## NbAsO5 (P4/n)
optB86b-vdW results
calculated bandgap: 3.45 eV

## CuNi₂Co₂, (101̄0) slab, thickness: approx. 8 Å, indexing: ordered cell, substitution: Ir for outermost Ni
HSE results
calculated bandgap: 0.00 eV

## orthorhombic NiCo₁₀Fe (Pmm2)
BEEF-vdW results
density of states within about 0.4 eV of the Fermi energy: 0.979 states/eV per atom
spin polarization near the Fermi level: -57.62 %
largest on-site spin moment: 2.427 μB

## trigonal VMnRbCl₆ (P312)
r²SCAN results
lattice parameter along the a axis: 6.391 Å
lattice constant c: 7.367 Å
density: 2.575 g/cm^3
mean nearest-neighbor separation: 2.509 Å
shortest interatomic distance: 2.397 Å

## monoclinic PbCs₂SbH (010) (P2₁/m), film thickness 13.9 Å
r²SCAN results
remark: doubtful: the gap is so narrow that the bands may be crossed or inverted
calculated bandgap: 0.07 eV

## rhombohedral GaIn₄As₃Sb₂ (R3m), P incorporated on the As sublattice (P_As) (site 3 of 3), 1 in every 12 substituted
r²SCAN results
lattice parameter along the a axis: 4.383 Å
lattice constant c: 53.88 Å
mean dopant–neighbour distance over the 4 closest atoms: 2.564 Å
relative change in mean atomic volume: -0.471 %

## orthorhombic HgCu₂GeS₂Te₂ (110) (Fmm2), film thickness 11.6 Å
GGA-PBEsol results
electron affinity: 4.56 eV

## rhombohedral Fr₂HCl (R3̄m), neutral Fr interstitial (Frᵢ), calculated in a cell of 28 atoms
r²SCAN results
remark: doubtful: the moment doesn't fit the electron count, so bands are partly filled on this k-mesh
total spin moment m_s of the cell: 0.750 μB
largest on-site spin moment: 0.014 μB

## trigonal ScGeSb₃Te₇ (P3m1), Zn incorporated on the Sb sublattice (Zn_Sb) (site 3 of 3), 1 in every 9 substituted
HSE results
calculated max. energy gap near E_F: 0.565 eV
calculated ε(lowest unoccupied) − ε(highest occupied): 0.000 eV

## orthorhombic NiMgSi (110) (Pnma), film thickness 10.1 Å
DFT-LDA results
remark: doubtful: it includes the strain energy of another functional's geometry
surface energy σ: 1.91 J m-2

## SrMg2InGe (I4mm), (100) surface, 6.8 Å film
r2SCAN+SOC results
density of states within about 0.2 eV of the Fermi energy: 0.440 states/eV per atom

## trigonal AgPt₂Se₃ (P3̄m1), neutral antisite Se on the Pt sublattice (Se_Pt) (6-fold site), 36 atoms per supercell, pure elements as reference
GGA-PBEsol results
ΔE_f: 0.68 eV

## D019 PtCo₃ (0001) (P6₃/mmc), film thickness 8.2 Å
HSEsol results
calculated bandgap: 0.00 eV

## L12 Pt₃Cr (311), film thickness 3.5 Å
HISS results
calculated bandgap: 0.00 eV

## cubic Ag₄TeO₄S (P2₁3), Pb incorporated on the Ag sublattice (Pb_Ag) (3-fold site), 1 in every 16 substituted
r²SCAN results
substitutional energy: -0.13 eV

## MnCo2Ge (Fm-3m), Zn substituting for Ge, 1 in 8
r²SCAN results
substitutional energy: 1.05 eV

## Zn2Ga3Al3 (Immm), (010) surface, 9.9 Å film
optB88-vdW results
E_vac − E_F: 4.44 eV

## Sc5AlN6 (Cmmm), (010) surface, 13.2 Å film
vdW-DF3-opt2 results
remark: doubtful: the gap is so narrow that the bands may be crossed or inverted
calculated bandgap: 0.13 eV

## orthorhombic Au₂Rb₂SeTe (010) (Amm2), film thickness 14.0 Å
r²SCAN results
remark: doubtful: the cells may differ in a second way, such as a distortion that only some of them made, so their differences needn't come from the stated change
electron affinity: 2.40 eV

## LaBiFe2O6 (R32)
HSE results
remark: doubtful
calculated bandgap: 1.91 eV
expt.: LaBiFe2O6 (orthorhombic perovskite, Pnma): band gap 2.17 eV (ceramic, UV-Vis-NIR diffuse reflectance)

## Ti3NbGe8 (C222), neutral Ge vacancy (next to 5 Ge, 1 Nb and 4 Ti), 24-atom cell, from the pure elements
PET-OMAD-S (machine-learned potential) results
ΔE_f: 1.65 eV

## monoclinic AsOF (P2₁)
HSE06+D3(BJ) results
calculated max. energy gap near E_F: 5.391 eV
calculated ε(lowest unoccupied) − ε(highest occupied): 5.391 eV

## tetragonal RhNdSi₃ (I4mm), Ge incorporated on the Si sublattice (Ge_Si) (4-fold site), 16.7% Ge doping
PBEsol+DMFT results
maximum PM-phase persistent d-shell moment: 0.025 μB
max. instantaneous d moment: 1.141 μB

## NaNiO2 (Pmmn), (100) surface, 11.2 Å film
r²SCAN results
E_vac − E_F: 4.19 eV

## trigonal V₂ZnO₄ (P3m1), neutral O interstitial (Oᵢ), 42 atoms per supercell, pure elements as reference
r2SCAN+rVV10 results
remark: doubtful: it includes the strain energy of another functional's geometry
ΔE_f: -0.09 eV

## trigonal VZrI₆ (P3̄1m), Te incorporated on the I sublattice (Te_I), 1 in every 18 substituted
r²SCAN results
remark: not the ground state; doubtful: it includes the strain energy of another functional's geometry
substitutional energy: 1.41 eV

## orthorhombic sodium trifluorocuprate (Pnma)
HSE12s results
direction-averaged hole mass m_h (harmonic mean): 3.847 m0
largest on-site spin moment: 0.879 μB

## trigonal PtRh₂Mn₃ (P3̄m1)
GGA-PBEsol results
remark: without LO-TO splitting
highest optical phonon frequency at Γ: 249 cm⁻¹

## orthorhombic AlZn₂NO₂ (Cmc2₁)
HSE results
atomic volume: 11.3 A^3/atom

## tetragonal WZr₂Ge₂ (100) (P4/mbm), film thickness 13.6 Å
HSE results
E_vac − E_F: 4.03 eV

## AlYMg, (101̄0) slab, thickness ≈ 9 Å
GGA-PBEsol results
density of states within about 0.2 eV of the Fermi energy: 1.019 states/eV per atom

## hexagonal Ru₃V (101̄0) (P6₃/mmc), film thickness 9.3 Å
GGA-PBEsol results
density of states within about 0.2 eV of the Fermi energy: 1.165 states/eV per atom